First-principles data

compound; symmetry; system; functional; remark; result; lab value
body-centered tetragonal indium; -; -; PBEsol+D3(BJ)+SOC; -; "electronic density of states near the Fermi level (within about 0.2 eV) 0.472 states/eV per atom; average Fermi velocity 14.72 10⁵ m/s"; -
Al₅GaSe₃S₃; -; isolated sheet; RPBE; doubtful; electron affinity 3.65 eV; -
ScTi3N4; Pm-3m; -; rSCAN; doubtful: it includes the strain energy of another functional's geometry; ΔE_mix vs. Fm3̄m ScN and Fm3̄m TiN 29.43 meV per atom; -
TaWSi4; C2/m; Nb substituting for W, 16.7% Nb; PBEsol; -; electronic density of states near the Fermi level (within about 0.4 eV) 0.247 states/eV per atom; -
tetragonal PbTiO3; P4mm; neutral Pb vacancy, under +0.5% of biaxial strain in the (001) plane, 30-atom cell, from the pure elements; PBEsol; doubtful: it includes the strain energy of another functional's geometry; formation enthalpy 4.61 eV; -
Al₂O₃ (alumina); Pbcn, no. 60; -; PBE; -; cell volume per atom 8.6 Å³ per atom; Al2O3 (R-3c): volume 8.47 Å³/atom (diffraction)
CuI (copper(I) iodide); P3m1, no. 156; isolated sheet, layer number N = 1; PET-OMAD-S+D3(BJ) (machine-learned potential); -; cleavage energy 0.54 J/m2; -
D022 NbPd₃; I4/mmm, no. 139; -; r²SCAN; doubtful: it includes the strain energy of another functional's geometry; formation energy from the elements -0.43 eV atom⁻¹; -
(110)-oriented BaHg surface; Pm3̄m, no. 221; film thickness 14.4 Å; PBEsol; -; calculated band-gap energy 0.00 eV; bulk BaHg (CsCl type, Pm-3m): band gap 0 eV (a metal, no gap)
FeCoB; Fmmm; neutral B vacancy, 36-atom cell; PBEsol; -; "electronic density of states near the Fermi level (within about 0.4 eV) 0.866 states/eV per atom; electron spin polarization in an energy window around EF -22.43 %; total spin moment per cell 33.63 Bohr magnetons; largest local spin magnetic moment μ_spin 1.911 Bohr magnetons"; -
TiMo₆; C2/m, no. 12; -; PET-OMat-S (machine-learned potential); -; cell volume per atom 15.8 Å³ per atom; -
ScGeBiTe4; R3m; sheet, 1 layer; LDA; doubtful; ionization potential (IP) 4.76 eV; -